Computed values

We ran r2SCAN+rVV10 on C4H8Cl4O2Te [Cmcm] and found that its cell volume per atom is 13.0 Å³ per atom.
When La3Si5 [P-62c] is calculated with r2SCAN, the cell volume per atom is 23.6 Å³ per atom.
We ran r2SCAN+rVV10 on LaSnSe [I4/mmm] and found that its cell volume per atom is 28.2 Å³ per atom.
We ran r2SCAN+U on MnVF6 [P-1, #2] and found that its cell volume per atom is 13.3 Å³ per atom.
When AcPtBr [P-3m1, #164] is calculated with r2SCAN+rVV10, the cell volume per atom is 31.5 Å³ per atom.
When C12H24CdN10O10 [P-1] is calculated with r2SCAN+rVV10, the cell volume per atom is 8.7 Å³ per atom.
When Ca3Y2ScSe6 [C2/m, #12] is calculated with r2SCAN, the cell volume per atom is 24.1 Å³ per atom.
We ran r2SCAN on V3Cr3Si2 [Pmm2, #25] and found that its cell volume per atom is 12.0 Å³ per atom.
We ran r2SCAN on ScMgRu4Ga2 [P4/mmm] and found that its cell volume per atom is 14.5 Å³ per atom.
We ran r2SCAN on PdPtZn3Sn2 [P63/mmc, #194] and found that its cell volume per atom is 18.1 Å³ per atom.
When La2NiIr4Ga3 [P-4m2, #115] is calculated with r2SCAN, the cell volume per atom is 18.5 Å³ per atom.
We ran r2SCAN on TaMo7 [P4/mmm, #123] and found that its cell volume per atom is 15.9 Å³ per atom.
We ran r2SCAN on AgGa2Al [P3m1, #156] and found that its cell volume per atom is 17.4 Å³ per atom.
We ran r2SCAN on TbY3V4O16 [C222] and found that its cell volume per atom is 13.3 Å³ per atom.
We ran r2SCAN on YRuPdSi2 [I-4m2, #119] and found that its cell volume per atom is 16.5 Å³ per atom.
When Ir4InB4 [P42/n] is calculated with r2SCAN, the cell volume per atom is 12.9 Å³ per atom.
We ran r2SCAN on Th3Ga2 [P4/mbm, #127] and found that its cell volume per atom is 27.2 Å³ per atom. Experimentally, Th3Ga2 (P4/mbm) has a volume of 27.03 Å³/atom (diffraction).
When NiGaS2 [R3m] is calculated with r2SCAN, the cell volume per atom is 17.6 Å³ per atom.
We ran r2SCAN+rVV10 on CsLiUTe3 [Cmcm, #63] and found that its cell volume per atom is 36.0 Å³ per atom.
When LaNiZnGe2 [P4/nmm, #129] is calculated with r2SCAN, the cell volume per atom is 18.2 Å³ per atom.
When TiRhPtAl [I-4m2] is calculated with r2SCAN, the cell volume per atom is 14.5 Å³ per atom.
When Sc2Pd8Au [C2/m, #12] is calculated with r2SCAN, the cell volume per atom is 15.9 Å³ per atom.
We ran r2SCAN on MgZr3PdPt2Al2 [Amm2, #38] and found that its cell volume per atom is 18.1 Å³ per atom.
We ran r2SCAN+rVV10 on Fr2LiTlBr6 [Fm-3m, #225] and found that its cell volume per atom is 33.1 Å³ per atom.
When Y2Nb4Al3C3 [C2/c, #15] is calculated with r2SCAN, the cell volume per atom is 16.2 Å³ per atom.
When NbSbO4 [Cm] is calculated with r2SCAN, the cell volume per atom is 15.4 Å³ per atom. Experimentally, NbSbO4 (Pna21) has a volume of 13.47 Å³/atom (diffraction).
When BaAuGa2Ge [P4mm, #99] is calculated with r2SCAN, the cell volume per atom is 22.7 Å³ per atom.
When Li4MgRh2Ge [P-4m2, #115] is calculated with r2SCAN, the cell volume per atom is 13.9 Å³ per atom.
When La2CoSn2 [C2/m, #12] is calculated with r2SCAN, the cell volume per atom is 27.5 Å³ per atom.
When K4NpTa3O12 [Im-3m, #229] is calculated with r2SCAN, the cell volume per atom is 13.4 Å³ per atom.
We ran r2SCAN+U on pyrochlore Hg2Co2SF6 and found that its cell volume per atom is 14.4 Å³ per atom.
When C22H26CdN4O6 [C2] is calculated with r2SCAN+rVV10, the cell volume per atom is 9.1 Å³ per atom.